[r2SCAN] LuScV2Ge2 (space group I4mm): maximum on-site magnetic moment = 1.91 μB, magnetization = 0.00 T, Fermi-level spin polarization magnitude = 0.00 %, energy gain of the FM state over the most stable alternative spin configuration = -184 meV per magnetic atom
[r2SCAN] MgNi3Pd4 (space group P4/mmm) (remark: the magnetic order is undecided): maximum on-site magnetic moment = 0.87 μB, magnetization = 0.29 T, Fermi-level spin polarization magnitude = 59 %, energy gain of the FM state over the most stable alternative spin configuration = -0.1 meV per magnetic atom
[r2SCAN] NiTa2O6 (nickel tantalate) (space group P4_2/mnm): maximum on-site magnetic moment = 1.66 μB, magnetization = 0.00 T, energy gain of the FM state over the most stable alternative spin configuration = -7 meV per magnetic atom [measured: ordered moment 1.93 μB (for Ni, at 2 K, by neutron diffraction, on a powder)]
[r2SCAN] Fe6Zn (space group R-3m) (remark: the magnetic order is undecided): maximum on-site magnetic moment = 2.95 μB, magnetization = 2.26 T, Fermi-level spin polarization magnitude = 61 %, energy gain of the FM state over the most stable alternative spin configuration = 4 meV per magnetic atom
[r2SCAN] MgMn3CoNi3 (space group Pmmm): maximum on-site magnetic moment = 3.54 μB, magnetization = 1.65 T, Fermi-level spin polarization magnitude = 96 %, energy gain of the FM state over the most stable alternative spin configuration = 53 meV per magnetic atom
[r2SCAN] Gd3In5O12 (space group P31m) (remark: the magnetic order is undecided): maximum on-site magnetic moment = 6.87 μB, magnetization = 0.29 T, energy gain of the FM state over the most stable alternative spin configuration = -3 meV per magnetic atom
[r2SCAN+U] CaMn2GeN4 (space group P2_1/c): maximum on-site magnetic moment = 3.83 μB, magnetization = 0.00 T, energy gain of the FM state over the most stable alternative spin configuration = -152 meV per magnetic atom
[r2SCAN+U] MnF4 (space group Cmce): maximum on-site magnetic moment = 2.35 μB, magnetization = 0.00 T, energy gain of the FM state over the most stable alternative spin configuration = -10 meV per magnetic atom
[r2SCAN] Cu3VO6 (space group P-1): maximum on-site magnetic moment = 0.63 μB, magnetization = 0.00 T, energy gain of the FM state over the most stable alternative spin configuration = -4 meV per magnetic atom
[r2SCAN] LaAgRuO4 (space group Pmc2_1): maximum on-site magnetic moment = 0.87 μB, magnetization = 0.00 T, energy gain of the FM state over the most stable alternative spin configuration = -137 meV per magnetic atom
[r2SCAN] Sr3Fe2CoZn3As6 (space group Pmmn): maximum on-site magnetic moment = 2.90 μB, magnetization = 0.00 T
[PBEsol] V3Fe2C2 (space group I4/mmm) (remark: the magnetic order is undecided): maximum on-site magnetic moment = 0.47 μB, magnetization = 0.00 T, Fermi-level spin polarization magnitude = 0.00 %
[r2SCAN] Fe4C (space group P6122): maximum on-site magnetic moment = 2.68 μB, magnetization = 2.15 T, Fermi-level spin polarization magnitude = 55 %, energy gain of the FM state over the most stable alternative spin configuration = 97 meV per magnetic atom
[r2SCAN+rVV10] CuCo2Se3 (space group C2/m) (remark: the magnetic order is undecided): maximum on-site magnetic moment = 2.02 μB, magnetization = 0.18 T, Fermi-level spin polarization magnitude = 16 %
[r2SCAN] Cu3O2(BO3) (space group P2_1/c): maximum on-site magnetic moment = 0.92 μB, magnetization = 0.00 T, energy gain of the FM state over the most stable alternative spin configuration = -76 meV per magnetic atom
[r2SCAN+rVV10] RuTa2O7 (space group Pnma): maximum on-site magnetic moment = 1.00 μB, magnetization = 0.00 T, energy gain of the FM state over the most stable alternative spin configuration = -169 meV per magnetic atom
[r2SCAN] Mn3CSb (space group R-3m): maximum on-site magnetic moment = 3.11 μB, magnetization = 0.00 T, Fermi-level spin polarization magnitude = 0.00 %, energy gain of the FM state over the most stable alternative spin configuration = -185.2 meV per magnetic atom
[r2SCAN] Yb3Mg2Si3 (space group Cmcm) (remark: the magnetic order is undecided): maximum on-site magnetic moment = 0.27 μB, magnetization = 0.03 T, Fermi-level spin polarization magnitude = 85 %, energy gain of the FM state over the most stable alternative spin configuration = 0.9 meV per magnetic atom
[r2SCAN+U] RbTlFeCrVO5(PO4) (space group C2/m) (remark: the magnetic order is undecided): maximum on-site magnetic moment = 3.88 μB, magnetization = 0.11 T, energy gain of the FM state over the most stable alternative spin configuration = -40 meV per magnetic atom
[r2SCAN] Ta2NbFe4Al (space group P4/mmm): maximum on-site magnetic moment = 1.60 μB, magnetization = 0.00 T, Fermi-level spin polarization magnitude = 0.00 %, energy gain of the FM state over the most stable alternative spin configuration = -89 meV per magnetic atom
[r2SCAN+rVV10] CuNiCoSnS4 (space group P1): maximum on-site magnetic moment = 2.12 μB, magnetization = 0.00 T
[r2SCAN] Ba5CAs2 (space group C2/m) (remark: the magnetic order is undecided): maximum on-site magnetic moment = 0.04 μB, magnetization = 0.03 T, Fermi-level spin polarization magnitude = 35 %
[r2SCAN] CrAu7Bi (space group C2/m) (remark: the magnetic order is undecided): maximum on-site magnetic moment = 3.80 μB, energy gain of the FM state over the most stable alternative spin configuration = -56 meV per magnetic atom
[PBEsol] BaCoZnAs2 (space group I-4m2) (remark: the magnetic order is undecided): maximum on-site magnetic moment = 0.56 μB, magnetization = 0.00 T, Fermi-level spin polarization magnitude = 0.00 %, energy gain of the FM state over the most stable alternative spin configuration = -3 meV per magnetic atom
[r2SCAN] NiPd6Ga (space group P4/mmm): maximum on-site magnetic moment = 1.06 μB, magnetization = 0.00 T, Fermi-level spin polarization magnitude = 0.00 %, energy gain of the FM state over the most stable alternative spin configuration = -25 meV per magnetic atom
[r2SCAN] Y2In3N5 (space group P3m1): maximum on-site magnetic moment = 0.25 μB
[r2SCAN] CaNb3O8 (space group Cm) (remark: the magnetic order is undecided): maximum on-site magnetic moment = 0.28 μB, magnetization = 0.07 T, Fermi-level spin polarization magnitude = 17 %
[r2SCAN+U+rVV10] CoSbF6 (space group P-1) (remark: the magnetic order is undecided): maximum on-site magnetic moment = 2.62 μB, magnetization = 0.17 T, energy gain of the FM state over the most stable alternative spin configuration = -7 meV per magnetic atom
[r2SCAN+U+rVV10] Mn2Sn2O5 (space group P6_3/mmc): maximum on-site magnetic moment = 4.06 μB, magnetization = 0.00 T, Fermi-level spin polarization magnitude = 0.00 %, energy gain of the FM state over the most stable alternative spin configuration = -44 meV per magnetic atom
[r2SCAN] Mn2Ni (space group Immm): maximum on-site magnetic moment = 3.72 μB, magnetization = 0.00 T, Fermi-level spin polarization magnitude = 0.00 %, energy gain of the FM state over the most stable alternative spin configuration = -138 meV per magnetic atom
[r2SCAN+U+rVV10] BiCo2GaO5 (space group P2_1/c): maximum on-site magnetic moment = 2.51 μB, magnetization = 0.00 T, energy gain of the FM state over the most stable alternative spin configuration = -13 meV per magnetic atom
[r2SCAN+rVV10] Mn2ZnSn (space group Cmcm): maximum on-site magnetic moment = 3.81 μB, magnetization = 0.00 T, Fermi-level spin polarization magnitude = 0.00 %, energy gain of the FM state over the most stable alternative spin configuration = -33 meV per magnetic atom